Compound; Space group; Case; Theory; Remark; Result; measured
Heusler VMn2Al; Fm-3m; -; DFT (PBEsol); doubtful; atomic volume 11.9 A^3/atom; -
SnGeSiN4; P21/m; (010) surface, 4.7 Å film; DFT (PBE); doubtful: the gap is so narrow that the bands may be crossed or inverted; calculated energy gap 0.11 eV; -
vacancy-ordered double perovskite Rb2SnCl6; #225; -; PW91; -; calculated energy gap 2.41 eV; optical gap = 4.42 eV (powder, diffuse reflectance)
Zn2SnGeN4; Pc; -; MACE-MPA-0+D3(BJ) (machine-learned potential); -; bulk modulus B0 158 GPa; -
hexagonal BaAlSi (11-20); #187; thickness t = 8.6 Å; DFT-LDA; doubtful: it includes the strain energy of another functional's geometry; surface energy σ 1.01 J/m2; -
TiS; P63/mmc; (10-10) surface, 5.6 Å film; DFT (PBEsol); -; electron work function 3.97 eV; -
Hf2S3Se; P3m1; Lu substituting for Hf (next to 6 S), 1 in 8; TPSS; doubtful: it includes the strain energy of another functional's geometry; energy of substitution 0.22 eV; -
rock-salt ThN; -; -; DFT (r2SCAN); -; "a-axis length 5.169 Å; ρ 11.83 g/cm3; average nearest-neighbor distance 2.585 Å; mean Th–neighbor distance (6 nearest neighbors) 2.585 Å"; a = 5.159 Å (fcc), density = 11.91 g/cm³ (B1)